Benchmark for calcite-type FeBO3 (R-3c)

Lattice constant a
- lab: 4.626 Å (diffraction)
- lab: 4.628 Å (calcite type, 298 K, X-ray powder diffraction)
- calculated, HSE06: 4.619 Å
- calculated, LDA: 4.419 Å
- calculated, r2SCAN: 4.624 Å
- calculated, PBE: 4.66 Å
- calculated, r2SCANh: 4.614 Å
- calculated, BLYP: 4.695 Å
- calculated, optB88-vdW: 4.65 Å
- calculated, PBE+U: 4.672 Å
- calculated, revPBE: 4.688 Å
- calculated, vdW-DF2: 4.723 Å
- calculated, PBE0: 4.618 Å
- calculated, AM05: 4.612 Å
- calculated, revTPSS: 4.639 Å
- calculated, PBEsol: 4.612 Å

Density
- lab: 4.28 g/cm³ (trigonal, 298 K, X-ray density)
- calculated, PBE+U: 4.09 g/cm³
- calculated, r2SCANh: 4.28 g/cm³
- calculated, r2SCAN+U+rVV10: 4.26 g/cm³
- calculated, r2SCAN: 4.26 g/cm³
- calculated, PBE: 4.15 g/cm³
- calculated, r2SCAN+rVV10: 4.29 g/cm³
- calculated, HSE06: 4.25 g/cm³
- calculated, PBEsol: 4.311 g/cm³
- calculated, r2SCAN+U: 4.23 g/cm³

Thermal expansion at 300 K
- lab: 8 10⁻⁶/K (powder, 295 to 903 K, high-temperature X-ray diffraction)
- calculated, r2SCAN+U: 6.5 10⁻⁶/K
- calculated, a learned potential, quasi-harmonic to first order, on a structure that the potential relaxed and DFT didn't: 5.5 10⁻⁶/K
- calculated, r2SCAN+U, quasi-harmonic to first order: 6.3 10⁻⁶/K